{"formula": "Zn4Ga5Al2", "sg": "C2/m", "xc": "optB86b-vdW", "remark": "doubtful: it includes the strain energy of another functional's geometry", "formation energy [eV/atom]": 0.06}
{"formula": "ZrSnPtSe₃Te₃", "sg": "Cm, monoclinic", "xc": "rev-vdW-DF2", "remark": "doubtful: it includes the strain energy of another functional's geometry", "formation energy [eV/atom]": -0.50}
{"formula": "Pt₂GeBi", "sg": "Pbcm, orthorhombic", "xc": "rev-vdW-DF2", "remark": "doubtful: it includes the strain energy of another functional's geometry", "formation energy [eV/atom]": -0.24}
{"formula": "MnAl3", "sg": "P42/mnm", "xc": "GGA-PBEsol", "formation energy [eV/atom]": -0.20, "measured": "MnAl3 (phase not stated): formation enthalpy -15.3 kcal/mol, or -0.166 eV/atom (298 K)"}
{"formula": "Ru₂PtAl₃ intermetallic", "sg": "Cmmm, orthorhombic", "xc": "PET-OMat-S (machine-learned potential)", "formation energy [eV/atom]": -0.86}
{"formula": "BiSeI (bismuth selenoiodide)", "sg": "Pnma, orthorhombic", "xc": "LDA", "remark": "doubtful: it includes the strain energy of another functional's geometry", "formation energy [eV/atom]": -0.55, "measured": "formation enthalpy -103 kJ/mol, or -0.355 eV per atom (at 298 K, by electromotive force measurements)"}
{"formula": "M-yttrium tantalate", "sg": "C2/c, monoclinic", "xc": "MS2", "remark": "doubtful: it includes the strain energy of another functional's geometry", "formation energy [eV/atom]": -3.44, "measured": "formation enthalpy -2067 kJ/mol (powder, 298 K, oxide melt solution calorimetry)"}
{"formula": "ordered Si₀.₅Sn₀.₅", "sg": "P3̄m1, trigonal", "xc": "GGA-PBEsol", "formation energy [eV/atom]": 0.13}